First-principles data

compound & space group & method & result & observed \\
\hline
Ca$_{2}$Sc$_{3}$Ge$_{2}$Si$_{2}$ & P2$_{1}$/c & DFT-PBE & net spin moment 0.1 μB/atom & - \\
MgO2 & Pa-3 & r²SCAN+rVV10 & computed smallest valence-to-conduction band separation at the same k-point 4.81 eV & MgO2 (Pa-3): optical gap = 4.41 eV (nanostructure, UV-Vis absorption) \\
RbNiWCl6 & Pmma & r²SCAN+U+rVV10 & heat of formation -1.3 eV atom⁻¹ & - \\
Ba$_{2}$AgFeO$_{6}$ & Fm$\bar{3}$m & r²SCAN+U & maximum local moment m$_{max}$ 3.39 μB; saturation magnetisation μ_0M_s 0.00 T; abs(P(E$_{F}$)) 0.0 %; E(lowest non-FM order) − E(FM) -156.8 meV per magnetic atom & - \\
(CH$_{3}$OF)(HCl) & P2$_{1}$ & r²SCAN+D4 & net spin moment 0.0 μB/atom & - \\
NaCa$_{2}$N$_{6}$ & I4/mmm & r²SCAN+rVV10 & average volume per atom 12 Å3/atom & - \\
AgF$_{3}$ & P6$_{3}$22 & DFT (r2SCAN) & computed smallest valence-to-conduction band separation at the same k-point 0.66 eV & - \\
wurtzite-stannite Ag2ZnGeS4 & - & hybrid DFT (HSE06) & computed smallest valence-to-conduction band separation at the same k-point 1.90 eV & Ag2ZnGeS4 (tetragonal, I-42m): band gap = 2.5 eV \\